Cu2CdVS2Se2 (Fmm2) was studied in HISS, where its volume equals 21 Å³/atom.
Within DFT-PBEsol, SnHfO3 (R3m) is found to have a volume of 14 Å³/atom.
InAlSe2Te (No. 8) (-1.6% biaxial strain in the (001) plane) was studied in r2SCAN+D3(BJ), where its volume equals 25 Å³/atom.
Within DFT-HSE06, Ti2Si (No. 140) is found to have a volume of 15 Å³/atom.
InGaSb2 (P-4m2) was studied in DFT-HSE06, where its volume equals 32 Å³/atom.
ordered Sc0.5Al0.5N (No. 115) was studied in SCAN, where its volume equals 12 Å³/atom.
ordered Si0.125Ge0.875O2 (No. 1) was studied in DFT-r2SCAN, where its volume equals 13 Å³/atom.
Within r2SCAN+SOC, ZnPt2In (No. 25) (-0.5% biaxial strain in the (010) plane) is found to have a volume of 16 Å³/atom.
Ga (Cmcm) (at 6 GPa) was studied in DFT-r2SCAN, where its volume equals 17 Å³/atom. Experimentally, Ga (Cmcm) at ambient pressure has a volume of 18.68 Å³/atom (257 K, diffraction).
Within r2SCAN+SOC, Sc3Os2Au (No. 123) is found to have a volume of 17 Å³/atom.
CsO2F2 (No. 12) was studied in AM05, where its volume equals 26 Å³/atom.
Within AM05, rhombohedral BaTiO3 is found to have a volume of 13 Å³/atom. As measured, it has a volume of 12.83 Å³/atom (diffraction).